Calculated properties

r2SCAN run on C26H12Br4FeO2S12 (C2/c) finished: average DOS within approximately ±0.4 eV of the Fermi level = 0.091 states/eV per atom, spin polarization near EF = -26.39 %, max. atomic spin moment ms = 3.843 μ_B
HSE03 run on CsCoCl3 (P6_3/mmc), (0001)-plane biaxial strain: +2.25%, cell clamped out of plane finished: total magnetic moment per atom = 0.60 μB/atom
evGW0@r2SCAN run on HfSi5N8 (I-4) finished: calculated band gap Eg = 5.03 eV
rSCAN run on MnPt2Ga (Fm-3m) (remark: doubtful: it includes the strain energy of another functional's geometry) finished: ΔEf = -0.65 eV atom⁻¹
CHGNet 0.3.0 (machine-learned potential) run on ordered Rb0.5K0.5CO (Cmcm), -1.5% uniaxial strain parallel to [010] finished: average volume per atom = 17.6 Å^3/atom
BEEF-vdW run on Pb2OPo (P4/nmm) finished: calculated lowest direct bandgap = 0.858 eV
r2SCAN run on Nb3Ta2Mo2 (R-3m), on the lattice of Nb3Ru2Mo2 finished: single-crystal elastic constant C33 = 362.5 GPa, single-crystal elastic constant C44 = 95.26 GPa, isotropic Poisson ratio (VRH) = 0.391, longitudinal sound speed in the polycrystalline material = 5.431 km s⁻¹, transverse acoustic velocity vT in polycrystalline form = 2.295 km s⁻¹, Debye temperature from elastic constants = 307.2 K
HSEsol run on ordered Ba0.5Sr0.5TiO3 (Pmm2) finished: calculated lowest direct bandgap = 3.585 eV; vs experimental value: Ba0.5Sr0.5TiO3 (alloy, Pm-3m): smallest direct gap = 3.96 eV (film, optical transmittance)
MN15-L run on YHfNO2 (I212121) finished: hole conductivity effective mass (directional harmonic mean) = 1.009 mₑ
r2SCAN+rVV10 run on VGa2 (P6_222) finished: ΔEf = -0.05 eV atom⁻¹
r2SCAN+D3(BJ) run on HgN6 (P2_1/c), +1.5% equibiaxial strain in (100) (remark: doubtful) finished: electron effective mass m* = 7.11 mₑ
PBEsol run on In2Ga5P7 (R3m), +1.5% uniaxial strain parallel to [0001] finished: average volume per atom = 21.8 Å^3/atom
PET-OMat-S (machine-learned potential) run on Pd3FePt4 (P4/mmm) (remark: without LO-TO splitting) finished: highest phonon wavenumber at q = 0 (without LO–TO splitting) = 240 1/cm
optB88-vdW run on C7H5Br2NO2 (P-1) finished: hole conductivity effective mass (directional harmonic mean) = 2.901 mₑ
PET-OMat-S (machine-learned potential) run on UPdSb2 (P4/nmm) (remark: not the ground state) finished: average volume per atom = 23.0 Å^3/atom
PBEsol run on Sn4Ge2Se3Te3 (P2/m) finished: ΔEf = -0.34 eV atom⁻¹